Calculated properties

PBE+D3(BJ) gives LiBiO2 [P4mm] (+4.5% biaxial strain in the (100) plane, other dimensions held) a static permittivity of 22.8. GGA-PBE predicts that TiSiC2 [P3m1] (at 3 GPa) has a static permittivity of 19.4. GGA-PBEsol gives rhombohedral Bi1 Li6 Sb1 [#166] ((0001) biaxial strain, ε∥ = +1%, ε⊥ = 0) (remark: doubtful) a static permittivity of 24.0. GGA-PBEsol predicts that tetragonal ordered In0.25Ga0.25Al0.5N [#111] has a static permittivity of 10.1. PBE+D3(BJ) predicts that 2H β-GaSe (under biaxial strain of +1% in the (0001) plane) (remark: doubtful) has a static permittivity of 10.5. As measured, unstrained GaSe (hexagonal, P63/mmc) has a static permittivity of 10.6 (in the basal plane). GGA-PBE gives alpha-LiAlO2 (-1.5% [0001] uniaxial strain, lateral dimensions fixed) a static permittivity of 11.7. r2SCAN+D3(BJ) predicts that rhombohedral Cd1 Cl2 [#166] has a static permittivity of 6.4. GGA-PBEsol gives orthorhombic Mg2 O3 Zn1 [#71] ((001) biaxial strain, ε∥ = +4.5%, ε⊥ = 0) a static permittivity of 22.2. GGA-PBEsol gives InAl5As6 [P3m1] (remark: doubtful) a static permittivity of 12.5. GGA-PBEsol predicts that HfZrO4 [P-4m2] (+3.6% uniaxial strain along [001]) has a static permittivity of 85.4. Experimentally, Hf0.5Zr0.5O2 (orthorhombic Pca2_1 (ferroelectric), Pca21) has a static permittivity of 32 (film, 10 nm, 300 K, capacitance-electric field measurement). GGA-PBEsol predicts that trigonal Al2 Ga1 N3 [#156] (same cell size and shape as InAl2N3) has a static permittivity of 10.6. GGA-PBEsol gives orthorhombic ordered ZnS0.5Se0.25Te0.25 [#25] (remark: doubtful) a static permittivity of 10.4.